Calculated properties

We ran r2SCAN on CrNbO3 [R-3c] and found that its density is 5.516 g/cm³, its mean distance to the nearest neighbour is 2.037 Å, its lattice constant a is 5.327 Å, its lattice constant c is 14.18 Å and its mean distance from the Nb site to its 6 nearest neighbours is 2.033 Å. When TiVRh intermetallic [P2/c, #13] ((001)-plane biaxial strain: +1.5%) is calculated with HSE06, the volume is 14.5 Å³ per atom. When C6H8N2O3 [C2/c, #15] (pressurized to 3 GPa) is calculated with r²SCAN+rVV10, the volume is 7.6 Å³ per atom. In experiments on C6H8N2O3 (C2/c) at ambient pressure, the volume is 9.15 Å³/atom (120 K, diffraction). We ran PET-OMAD-S (machine-learned potential) on ZnMgSe2 (zinc magnesium selenide) [Cm, #8] (Pm ordered phase) and found that its energy relative to the Pmc21 order is 6.598 meV/atom. When rock-salt SrO is calculated with HSE06, the mean electron effective mass is 0.50 electron masses. Measurements on SrO (Fm-3m) find an electron mass of 0.77 m_e (polaron, Hall mobility). We ran DD-r²SCANH on KAlO2 [Pbca] (+1.6% biaxial strain in the (001) plane, other dimensions held) and found that its calculated smallest direct gap is 7.944 eV. We ran PBEsol on Co2O3 (cobalt oxide) [Ia-3, #206] (same cell size and shape as Mn2O3) and found that its net magnetic moment is 0.60 μB per atom. When Ir3CuN (iridium copper nitride) [Pm-3m, #221] is calculated with HSE06, the formation energy is 0.61 eV per atom. We ran PBEsol on TaNb2Cr2N5 (tantalum niobium chromium nitride) [Imm2, #44] (pressurized to 10 GPa) and found that its density of states within about 0.2 eV of the Fermi level is 0.485 states/eV per atom, its spin polarisation near the Fermi level is 14.66 % and its largest spin moment on one atom is 2.089 μB. We ran PBEsol on MnCoNi2B4 [Pm] and found that its formation energy is -0.42 eV per atom. When PtNi7 [P-6m2] (-1.2% biaxial strain in the (0001) plane) is calculated with HSE06 (remark: doubtful: the cells may be in different spin or electronic states, so their differences needn't come from the stated change), the density of states within about 0.2 eV of the Fermi level is 0.306 states/eV per atom, the spin polarisation near the Fermi level is -31.53 % and the largest spin moment on one atom is 1.016 μB. When W3NbSSe7 [P3m1, #156] (pressurized to 3 GPa) is calculated with optB88-vdW, the density of states within about 0.4 eV of the Fermi level is 0.225 states/eV per atom. When Y2MnPt9 intermetallic [I4/mmm, #139] is calculated with PBEsol (remark: not the ground state), the density of states within about 0.4 eV of the Fermi level is 0.770 states/eV per atom, the spin polarisation near the Fermi level is 17.65 % and the largest spin moment on one atom is 3.895 μB. We ran r2SCAN on AlScAg2S2Te2 [C2, #5] and found that its formation energy is -0.84 eV per atom. When CrO [P42/mmc] (-1.6% biaxial strain in the (001) plane) is calculated with PBEsol+DMFT, the largest lasting moment of a d shell in the paramagnet is 3.714 μB and the largest instantaneous moment of a d shell is 3.805 μB. We ran PBEsol on FeCo3Si2 [C2/m] (at 2.5 GPa) and found that its lattice constant a is 6.593 Å, its lattice constant b is 3.925 Å, its lattice constant c is 4.842 Å, its density is 7.665 g/cm³, its mean distance to the nearest neighbour is 2.300 Å and its shortest distance from Co to its first shell of neighbours is 2.243 Å.